| Compound | Space group | Case | Theory | Remark | Result | observed |
|---|---|---|---|---|---|---|
| SrCo2Ga5 | Immm | (100) surface, 4.0 Å film | GGA-PBEsol | - | density of states N(E) averaged over approximately EF ± 0.2 eV 0.527 states/eV per atom | - |
| trigonal TiMoSiC₃ | #156 | C_{Mo}[0] (site 1 of 2), simulation box of 48 atoms | r²SCAN+SOC | - | density of states N(E) averaged over approximately EF ± 0.4 eV 0.209 states/eV per atom | - |
| TiPd7 | I4/mmm | - | MEAM (force field) | - | bulk modulus 189 GPa | - |
| orthorhombic Al₄NPAs₂ | #25 | - | PET-OMAD-S (machine-learned potential) | - | isotropic shear modulus μ (Hill approximation) 46.83 GPa; modulus of elasticity (Hill average) 119.4 GPa; maximum phonon frequency at Γ (simulation cell) 599.0 cm⁻¹; νH 0.275; empirically predicted hardness HV 7.071 GPa; polycrystalline longitudinal elastic wave velocity vl 6.652 km s⁻¹ | - |
| Ti8Co3Ni | C2/m | - | r2SCAN meta-GGA | - | density 5.926 g cm⁻³; average distance from each atom to its closest neighbor 2.590 Å; unit-cell edge length a 8.476 Å; unit-cell parameter b 8.468 Å; c lattice constant 5.274 Å; lattice angle β of the conventional cell 113.7 ° | - |
| triclinic copper zinc indium sulfide Cu₂ZnIn₂S₅ | #1 | Tl_{In} (site 1 of 2), sublattice concentration 1/8 | PET-OMat-S (machine-learned potential) | - | substitution energy E_sub 1.10 eV | - |
| ilmenite-type ZnSnO3 | R-3 | (10-11) surface, 17.5 Å film | r²SCAN+D3(BJ)-ATM | - | calculated band-gap energy 1.86 eV | bulk ZnSnO3 (R-3): band gap 3.7 eV (powder, optical absorption) |
| B2 IrAl | Pm-3m | Au substituting for Ir, 1 in 16 | DFT-LDA | doubtful: it includes the strain energy of another functional's geometry | substitution energy E_sub 2.08 eV | - |
| rhombohedral rhodium sulfide Rh₃S₈ | #148 | - | r2SCAN meta-GGA | - | density of states N(E) averaged over approximately EF ± 0.4 eV 0.342 states/eV per atom | - |
| monoclinic CaMg₆Cu₆ intermetallic | #12 | Fe_{Cu} (site 2 of 2), sublattice concentration 1/12 | HSEsol | - | density of states N(E) averaged over approximately EF ± 0.4 eV 0.332 states/eV per atom; spin polarization around the Fermi energy 0.16 %; net spin magnetisation per cell 2.725 Bohr magnetons; largest atomic spin magnetic moment 3.113 Bohr magnetons | - |
| tetragonal rubidium calcium chloride (RbCaCl₃) | #127 | (100) slab, 11.1 Å slab | GGA-PBEsol | - | calculated band-gap energy 4.88 eV | - |
| orthorhombic copper germanium selenide | - | P_{Se} (next to 3 Cu and 1 Ge), sublattice concentration 1/15 | GGA-PBEsol | doubtful: it relaxed to a cell whose proportions differ from the given one's by over 8% | density of states N(E) averaged over approximately EF ± 0.4 eV 0.240 states/eV per atom | - |
| Mo2GaC MAX phase | P63/mmc | - | HSE06 hybrid DFT | doubtful: it includes the strain energy of another functional's geometry | formation energy -0.14 eV per atom | - |
| triclinic cobalt nickel boride CoNi₂B | #1 | - | HSE06 hybrid DFT | doubtful: it includes the strain energy of another functional's geometry | formation energy -0.15 eV per atom | - |
| monoclinic ordered Zn₀.₃₇₅Cd₀.₆₂₅S | #8 | - | BLYP | - | hole effective mass (harmonic mean over directions) 0.419 mₑ | - |
| LaAu | Pnma | (001) surface, 8.9 Å film | GGA-PBEsol | - | surface energy per unit area 1.10 J/m2 | - |
| TiNi₂Al₅ intermetallic | - | (100) thin film, ~8 Å thick, indexed on the ordered crystal's axes, outermost Al replaced by Pt | HSE06 hybrid DFT | - | density of states N(E) averaged over approximately EF ± 0.2 eV 0.525 states/eV per atom | - |
| CrSCl | Pmmn | sheet, 2 layers | HLE17 | - | net magnetic moment μ 1.00 μB per atom | - |
| tetragonal Au₄Ag intermetallic | #139 | Agᵢ[0], 25-atom supercell, Ag-rich conditions | r²SCAN+SOC | doubtful: it includes the strain energy of another functional's geometry | ΔEf 3.19 eV | - |
| tetragonal Ta₃Nb₄Fe intermetallic | #123 | v_{Fe}[0], 32-atom host supercell, chemical potentials taken from the elemental phases | r2SCAN meta-GGA | - | ΔEf 1.98 eV | - |
| rhombohedral magnesium tin indium sulfide MgSnIn₄S₈ | #160 | v_{S}[0] (next to 2 In, 1 Mg and 1 Sn), 28-atom host supercell, chemical potentials taken from the elemental phases | GGA-PBEsol | - | ΔEf 1.73 eV | - |
| tetragonal BaSrYTaO₆ | #82 | - | r2SCAN meta-GGA | - | formation energy -3.50 eV per atom | - |
| CoNiGe2 | Pmn21 | (010) surface, 10.6 Å film | GGA-PBEsol | - | electron work function 4.74 eV | - |
| orthorhombic nickel germanide | - | - | MACE-MPA-0 (machine-learned potential) | - | atomic volume 13.7 Å³/atom | volume 13.40 Å³/atom (diffraction) |
| Fe3Al2Si3 | P-1 | Ta substituting for Al (13-fold site), 1 in 8 | r2SCAN meta-GGA | doubtful | calculated HOMO-LUMO gap 0.000 eV | - |
| monoclinic PdAg₄Sn intermetallic | #12 | (110) slab, 7.6 Å slab | r²SCAN+SOC | - | calculated band-gap energy 0.00 eV | - |
| rhombohedral Ta₃Nb₄Co₆ intermetallic | #166 | (101̄1) slab, 12.6 Å slab | r2SCAN meta-GGA | doubtful: the cells may be in different spin or electronic states, so their differences needn't come from the stated change | surface energy per unit area 3.06 J/m2 | - |
| trigonal HfZr₂S₄Se₂ | #164 | S_{Se}[0], 36-atom host supercell, chemical potentials taken from the elemental phases | r2SCAN meta-GGA | doubtful: it includes the strain energy of another functional's geometry | ΔEf -0.40 eV | - |
| cubic yttrium copper oxide YCu₆O₈ | #225 | N_{O}, sublattice concentration 1/32 | GGA-PBEsol | - | substitution energy E_sub 3.29 eV | - |
| rhombohedral Cr₄SbSe₈ | #166 | S_{Se} (3-fold site), sublattice concentration 1/16 | GGA-PBEsol | - | density of states N(E) averaged over approximately EF ± 0.4 eV 0.446 states/eV per atom; spin polarization around the Fermi energy 88.32 %; net spin magnetisation per cell 22.07 Bohr magnetons; largest atomic spin magnetic moment 3.018 Bohr magnetons | - |
| SiGe | C2 | Sn substituting for Ge (site 2 of 3), 1 in 15 | DFT-LDA | - | calculated maximum bandgap in the neighbourhood of the Fermi energy 0.430 eV; calculated HOMO-LUMO gap 0.430 eV | Si0.5Ge0.5 (alloy, amorphous): optical gap 1.43 eV (film, hydrogenated a-Si,Ge:H, about 50 at.% Ge, magnetron sputtered, Tauc plot) |
| Cs3NaTe4 | Immm | (010) surface, 16.1 Å film | r²SCAN+D3(BJ) | - | electron work function 3.50 eV | - |